Computed values

* CaCo2SiP (space group I4mm): rSCAN cell volume per atom 14.1 Å³/atom
* Al7As2Sb5 (space group R3m): r²SCAN-L calculated band gap 0.66 eV
* Ti₃Pt₄ (space group I4/mmm, No. 139), +1.6% uniaxial strain along [100], other dimensions held: PBEsol density of states within about 0.2 eV of the Fermi energy 0.791 states/eV per atom, strain energy Es 2.696 meV per atom, uniaxial stress σ (positive in tension) 3.507 GPa
* Cs₂NbF₄ (space group I4/mmm, No. 139): HSE06 enthalpy of formation -2.29 eV/atom
* Nb₂TaRh (space group P4/mmm, No. 123): PBEsol bulk modulus B 218 GPa
* Cd₄ZnS₅ (space group I4̄m2, No. 119): HSE06 ρ 4.615 g/cm^3, ⟨dNN⟩ 2.495 Å, a-axis lattice constant 4.083 Å, unit cell dimension c 29.16 Å, average of the 4 shortest interatomic distances from the S site 2.510 Å
* NaInHfF₆ (space group P312, No. 149): r²SCAN0+SOC calculated lowest direct bandgap 6.181 eV
* MgHf2Au3 (space group P4/mmm): r2SCAN calculated band gap 0.00 eV
* LaLuCu₂O₂Se₂ (space group P4mm, No. 99), -2.4% uniaxial strain along [100], other dimensions held: PBEsol strain energy Es 5.566 meV per atom, uniaxial stress σ (positive in tension) -4.618 GPa
* AlNiCu (space group Imma, No. 74): HSE06 calculated band gap 0.00 eV
* Nb₃Ru₆Mn₂Fe (space group Immm, No. 71): PBEsol enthalpy of formation -0.09 eV/atom
* RuAl2 (space group I4/mmm): PBEsol (remark: without LO-TO splitting) highest-frequency Γ mode without LO–TO splitting 449 cm-1
* α-quartz silicon(IV) oxide (space group P3₂21, No. 154), at 8 GPa: PBEsol calculated band gap 6.15 eV [measured: SiO2 (α-quartz, P3121) at ambient pressure: band gap = 8.9 eV]
* disodium peroxide (space group P6̄m2, No. 187): r2SCAN calculated lowest direct bandgap 2.451 eV
* Sc2GaAlN4 (space group P4mm): PBEsol bulk modulus B 218 GPa
* ScInN2 (space group P4/nmm): r2SCAN ρ 6.448 g/cm^3, ⟨dNN⟩ 2.249 Å, a-axis lattice constant 3.246 Å, unit cell dimension c 9.182 Å, average of the 6 shortest interatomic distances from the In site 2.311 Å
* In₃Sn (space group Pm3̄m, No. 221): HSE06 cell volume per atom 27.2 Å³/atom
* In₃Al₂As₃Sb₂ (space group R3m, No. 160), -1.5% biaxial strain in the (10-10) plane: r2SCAN calculated band gap 0.00 eV
* HfTaW₂C₄ (space group Cmmm, No. 65), on the lattice of HfTaNb2C4: HSE06 density of states within about 0.2 eV of the Fermi energy 0.298 states/eV per atom
* NbWSiP (space group Imm2, No. 44): LDA enthalpy of formation -0.60 eV/atom
* InGa₃NAs₃ (space group Amm2, No. 38): r2SCAN cell volume per atom 21.0 Å³/atom
* TiNbMoSi₆ (space group P2, No. 3): MACE-MPA-0 (machine-learned potential) bulk modulus B 218 GPa
* CsRbK₂CuAs₂ (space group R3m, No. 160): BLYP net spin moment 0.14 μB/atom
* Cu₂InAlSe₄ (space group I4̄2m, No. 121): HSE06 calculated lowest direct bandgap 1.204 eV, mh* (harmonic average over directions) 0.332 m₀
* cinnabar-type CdTe (space group P3121), +1% uniaxial strain along [1-100], other dimensions held: LDA (remark: without LO-TO splitting) highest-frequency Γ mode without LO–TO splitting 194 cm-1 [measured: unstrained CdTe (F-43m): highest zone-centre phonon = 141 cm⁻¹ (Raman scattering)]
* Re2SSeTe2 (space group P3m1): r2SCAN (remark: doubtful: it includes the strain energy of another functional's geometry) enthalpy of formation 0.00 eV/atom
* ZrRhSi (space group Pnma, No. 62): r2SCAN ρ 7.684 g/cm^3, ⟨dNN⟩ 2.559 Å, a-axis lattice constant 6.575 Å, length of lattice vector b 3.930 Å, unit cell dimension c 7.433 Å, average of the 4 shortest interatomic distances from the Rh site 2.463 Å
* AlGa2PAs2 (space group I-4m2), +1% uniaxial strain along [100]: PBEsol (remark: doubtful) low-frequency dielectric constant 13.3
* Hf₂Pd (space group I4/mmm, No. 139): PBEsol (remark: without LO-TO splitting) highest-frequency Γ mode without LO–TO splitting 174 cm-1
* Ta₃Ir (space group Pm3̄n, No. 223), on the lattice of Mo3Ir: PET-OMAD-S (machine-learned potential) frequency of the lowest Γ-point optical mode (negative values denote imaginary frequencies) 122.8 cm-1
* MgCd₄S₃Te₂ (space group R3m, No. 160): HSE06 enthalpy of formation -0.76 eV/atom
* GeCd₂Zn₃O₆ (space group R3, No. 146): vdW-DF3-opt1 calculated band gap 1.55 eV